molybdenum iridium silicide MoIrSi (F-43m) by DFT-LDA -> ΔE_f -0.28 eV/atom
HfZrNi2Si4 (Pm) by DFT-LDA -> DOS within ~0.2 eV of E_F 0.262 states/eV per atom
NbN (Fm-3m) by GGA-PBEsol -> DOS within ~0.2 eV of E_F 0.501 states/eV per atom, Fermi velocity averaged over the Fermi surface 8.273 10⁵ m/s, G_Hill 138.7 GPa, Young's modulus (Voigt–Reuss–Hill average) 365.3 GPa, elastic constant C11 705.4 GPa, elastic constant C12 147.2 GPa [experimental value: shear modulus = 165 GPa (Voigt average of elastic constants measured by neutron scattering), Young's modulus = 360 GPa (cubic, 298 K), C11 = 608 GPa (295 K, neutron scattering), C12 = 134 GPa (295 K, neutron scattering)]
GeBi4Te7 (P-3m1) by DFT-LDA -> reciprocal of the direction-averaged inverse hole effective mass 0.080 m₀
GaAl7P8 (R3m), +2% biaxial strain in the (11-20) plane by GGA-PBEsol -> computed bandgap 1.24 eV
gallium aluminum antimonide GaAlSb2 (P-4m2) by AM05 (remark: without LO-TO splitting) -> top zone-centre optical mode 324 cm^-1
magnesium zinc oxide MgZn2O3 (P3m1), P3m1-ordered, unlike-pair fraction 17% by GGA-PBE -> energy difference ΔE with respect to the P63mc ordered configuration 2.192 meV per atom
niobium sulfide Nb2S5 (I4/mmm) by GGA-PBE -> ΔE_f -0.53 eV/atom
SnGeSeTe (Pmn2_1), +0.75% strain applied along the [100] axis by rev-vdW-DF2 (remark: doubtful: the gap is so narrow that the bands may be inverted) -> reciprocal of the direction-averaged inverse hole effective mass 0.180 m₀
yttrium lutetium oxide YLuO3 (R3c) by GGA-PBEsol -> mean atomic volume 13.8 A^3/atom
rubidium lead oxide Rb2PbO3 (Cmcm) by HSE06@PBE -> computed bandgap 2.82 eV
rock-salt CdS (Fm-3m) by DFT-LDA (remark: doubtful) -> G_Hill 38.84 GPa, Young's modulus (Voigt–Reuss–Hill average) 102.2 GPa, Voigt-Reuss-Hill Poisson ratio ν_VRH 0.316, longitudinal wave velocity of the polycrystalline aggregate 4.800 km s⁻¹, S-wave velocity of the polycrystalline material 2.490 km s⁻¹, elastic-constant Debye temperature T_D 310.1 K [experimental value: CdS (P63mc): shear modulus = 15 GPa, Young's modulus = 45 GPa, longitudinal speed of sound = 4.5 km/s (single crystal, 300 K, piezoelectrically active mode), Debye temperature = 215 K (from elastic constants, low-temperature limit, T = 0); CdS (hexagonal, P63mc): Poisson's ratio = 0.38 (293 K, polycrystal average from single-crystal data); CdS (hexagonal, point group 6mm, P63mc): transverse speed of sound = 1800 m/s (single crystal, shear mode)]
AsSbSTe2, two-dimensional crystal by GGA-PBE (remark: doubtful: the k-points may have missed a band edge, or a crossing of bands) -> E_vac − E_CBM 4.97 eV
Pt4GeSi3 (Pm), -3.6% biaxial (100) strain at constant perpendicular cell length by r²SCAN -> DOS within ~0.2 eV of E_F 0.227 states/eV per atom, total energy per atom referenced to zero strain 59.23 meV per atom, average in-plane stress (tensile positive) -18.62 GPa
anatase-type SnO2 (I4_1/amd) by GGA-PBE -> relative total energy (Pa-3 phase taken as zero) -43.75 meV per atom
intermetallic PbAl (R-3m) by PET-OMat-S (machine-learned potential) -> mean atomic volume 25.8 A^3/atom
zinc-blende ZnSe (F-43m) by RPBE -> computed bandgap 1.23 eV [experimental value: band gap = 2.6 eV (300 K)]
TlI, sheet, +0.5% biaxial strain in its plane by GGA-PBEsol (remark: without LO-TO splitting) -> top zone-centre optical mode 90 cm^-1
intermetallic Ti4Cu5Ni (P4/mmm) by GGA-PBE (remark: doubtful) -> DOS within ~0.2 eV of E_F 0.907 states/eV per atom, largest local spin magnetic moment μ_spin 0.571 μB
magnesium zinc oxide MgZn5O6 (Cm), +2.4% strain applied along the [100] axis by MACE-MPA-0+D3(BJ) (machine-learned potential) -> mean atomic volume 12.2 A^3/atom
Al2GaAs3 (I-4m2), +1% biaxial strain in the (110) plane by GFN1-xTB (tight binding) -> softest optical mode frequency at q = 0 (negative if unstable) 58.68 cm^-1
21R-SiC (R3m), +4.5% uniaxial deformation along [1-100], cell otherwise fixed by GFN1-xTB (tight binding) -> reciprocal of the direction-averaged inverse hole effective mass 0.848 m₀ [experimental value: unstrained SiC (phase not stated): hole mass = 1 m_e]
B2 PdMg, +1% strain applied along the [001] axis by EAM (force field) -> mean atomic volume 17.9 A^3/atom [experimental value: unstrained PdMg (Pm-3m): volume = 15.78 Å³/atom (diffraction)]
high-temperature Ru2Ge3, (001)-plane biaxial strain: +1.5% by HSE06@PBE -> computed min. direct gap 0.678 eV [experimental value: unstrained Ru2Ge3 (tetragonal (high-temperature), P-4c2): band gap = 0.34 eV (high-temperature phase, from resistivity, resistivity vs temperature)]